First-principles data

We ran MACE-MPA-0+D3(BJ) (machine-learned potential) on SnSi2O6 (space group #21) and found that its volume is 16.2 Å³/atom.
When Y2Sc2AlN5 (space group #12) is calculated with GGA-PBE, the calculated smallest direct gap is 1.069 eV.
When TaNb5AsP5 (space group #8) (shear strain of +1.5% between the [001] and [010] directions) is calculated with GGA-PBEsol, the density of states within about 0.4 eV of the Fermi level is 0.257 states/eV per atom, the energy relative to the unstrained cell is 2.198 meV/atom and the shear stress is 2.979 GPa.
We ran GGA-PBE on Ge2SSe (space group #166) (under 6 GPa pressure) and found that its lattice constant a is 3.814 Å, its lattice constant c is 18.63 Å, its density is 5.441 g/cm³, its mean distance to the nearest neighbour is 2.674 Å, its shortest distance from Se to its first shell of neighbours is 2.735 Å and its longest distance from Se to its first shell of neighbours is 2.735 Å.
As measured, Al2O3 (hR10, R-3c) has a band gap of 8.7 eV (ceramic, >99% purity). We ran GW (G0W0@PBE) on Al2O3 (space group Cmc21) and found that its calculated smallest direct gap is 7.091 eV.
When TaVN2 (space group #174) is calculated with optB88-vdW (remark: doubtful), the density of states within about 0.4 eV of the Fermi level is 0.233 states/eV per atom.
We ran GGA-PBE on FePt2Ni4 (space group R-3m) (-1.6% biaxial strain in the (0001) plane) and found that its magnetic moment is 0.85 μB/atom.
We ran revTPSS on a nanosheet of C (carbon) and found that its work function is 4.15 eV.
When HfTiN2 (space group #123) is calculated with GGA-PBE, the lowest optical phonon at the zone centre (negative if imaginary) is 203.4 cm⁻¹.
When PdAl2 (space group #225) is calculated with GGA-PBE, the volume is 17.5 Å³/atom.
We ran MACE-MPA-0 (machine-learned potential) on Na2NbSbO6 (space group #146) and found that its volume is 13.5 Å³/atom.
In the lab, Ga0.75Al0.25As (alloy, F-43m) shows a band gap of 1.81 eV (film, 300 K, direct, reflectivity). We ran PBE0@PBE on Ga3AlAs4 (space group #156) and found that its calculated band gap is 1.81 eV.
When KMnSe2 (space group #15) is calculated with GGA-PBEsol, the formation energy is -0.73 eV/atom.
When WMoN2 (space group #26) is calculated with r²SCAN, the volume is 10.1 Å³/atom.
When La4O4SSe (space group #10) (under biaxial strain of +2.4% in the (001) plane) is calculated with SevenNet-0 (machine-learned potential), the volume is 20.9 Å³/atom.
We ran PBE+U on Ba2CrTeO6 (space group #166) and found that its formation energy is -2.47 eV/atom.
When cubic bismuth ferrite is calculated with GGA-PBE, the calculated band gap is 0.00 eV.
When MgCr2Te4 (space group #227) (under 5 GPa pressure) is calculated with GGA-PBE, the Poisson's ratio (Hill average) is 0.391, the longitudinal speed of sound in a polycrystal is 3.988 km/s, the transverse speed of sound in a polycrystal is 1.688 km/s and the elastic Debye temperature is 192.1 K.
When RbAgCl2 (space group P-3m1) is calculated with rSCAN, the electron effective mass is 0.37 m_e.
When MgLaLuO4 (space group #107) is calculated with MS2, the volume is 12.4 Å³/atom.
We ran PW91 on FePd (iron palladium) (space group #221) (remark: not the ground state) and found that its calculated band gap is 0.00 eV.
Experimentally, unstrained TaTe2 (C2/m) has a band gap of 0 eV (metallic, no gap). When 1T'-TaTe2 (space group C2/m) (-4.5% uniaxial strain along [100], other dimensions held) is calculated with LDA, the calculated band gap is 0.00 eV.
When YGa2N3 (space group #71) is calculated with WC (remark: doubtful), the hole mass (harmonic mean over directions) is 0.626 m_e.
We ran GGA-PBE on MgCu2TiO4 (space group #12) (under biaxial strain of +3% in the (100) plane) and found that its volume is 12.2 Å³/atom.
When Ba2HfZrO6 (space group #225) (under biaxial strain of +1% in the (001) plane) is calculated with GGA-PBEsol, the electron effective mass is 0.48 m_e.
We ran PBE0@PBE on Cs2PNO6 (space group #6) (under biaxial strain of +1% in the (100) plane) and found that its calculated band gap is 5.84 eV.
We ran PET-OMat-S (machine-learned potential) on Hf2Zr3MoN6 (space group #8) (under biaxial strain of -2.25% in the (100) plane) and found that its volume is 11.3 Å³/atom.
When Hf6CN5 (space group #12) is calculated with optB88-vdW (remark: doubtful: it includes the strain energy of another functional's geometry), the formation energy is -1.99 eV/atom.
We ran LDA on InGa3S4 (space group P3m1) and found that its volume is 21.5 Å³/atom.
When MgPb2Zn5Te8 (space group #156) is calculated with GGA-PBEsol, the electron effective mass is 0.63 m_e.
When NiAgCu2 (space group #99) is calculated with SevenNet-0 (machine-learned potential), the formation energy is 0.10 eV/atom.
As measured, unstrained BaZr0.5Sn0.5O3 (alloy, Pm-3m) has a band gap of 4.2 eV (UV-vis diffuse reflectance at room temperature). When Ba2ZrSnO6 (space group P4/mmm) (+2% uniaxial strain along [110]) is calculated with HSE, the calculated smallest direct gap is 5.204 eV.